Q: What does DFT-r2SCAN give for the (001) surface of tetragonal Fe2B (I4/mcm)?
A: The specific surface energy is 2.80 J m⁻².

Q: What does an estimate of Ce³⁺'s light (PBEsol ΔSCF and a learned potential's force constants, scaled to measurement) give for tetragonal CaY₂Be₂P₄ON₁₀ (P4bm)?
A: The estimated Ce³⁺ 5d–4f photoluminescence (PL) energy is 3.20 eV.

Task: estimate the DFT-r2SCAN result for cubic ScAg₁₂(310) (Im3̄).
Answer: electron work function 4.30 eV

Q: What does r2SCAN+rVV10 give for orthorhombic NiIrGe₂ (Pmn2₁)?
A: The net spin moment is 0.00 μ_B/atom.